Compound, Symmetry, Case, expt., Theory, Result
CoSb3C8N8H20F24, "P1, triclinic", -, -, r2SCAN+rVV10, heat of formation -1.2 eV/atom
Er2GeO5, "C2/c, monoclinic", -, Er2GeO5 (phase not stated): density 7.28 g/cm³, HSE, volumetric mass density 6.95 g cm⁻³; formation energy with respect to competing phases -12 meV per atom
AuTi3N, "Pm-3m, cubic", -, -, GGA-PBEsol, mean atomic volume 14 Å3/atom
MoAlO3, "P21/m, monoclinic", -, -, r2SCAN+U, largest atomic magnetic moment 1.72 μ_B; μ0M 0.00 T; energy gain of the FM state over the most stable alternative spin configuration -78 meV per magnetic atom
BiCu3S4, Pmn21, (010) surface, -, r²SCAN, r2SCAN-calculated hydrogen adsorption energy ΔE_H -0.33 eV; r2SCAN-calculated chlorine adsorption energy ΔE_Cl 0.00 eV; hydrogen adsorption energy minus chlorine adsorption energy with the r2SCAN meta-GGA functional -0.32 eV
α-AlO2H, -, -, "shear modulus 117.2 GPa (by Brillouin spectroscopy, on a single crystal)", r2SCAN+rVV10, G-modulus 124 GPa; modulus of elasticity 296 GPa
WNiSr2O6, "P21/c, monoclinic", -, "WNiSr2O6 (tetragonal double perovskite, I4/m): density 6.97 g/cm³ (powder, nanostructure, 292 K, X-ray density, nanocrystalline, 49 nm crystallites, XRD Rietveld refinement)", r2SCAN+U, volumetric mass density 6.94 g cm⁻³; formation energy with respect to competing phases -33 meV per atom
Cu2CdSiTe2S2, C2, -, -, HSE, mean atomic volume 24 Å3/atom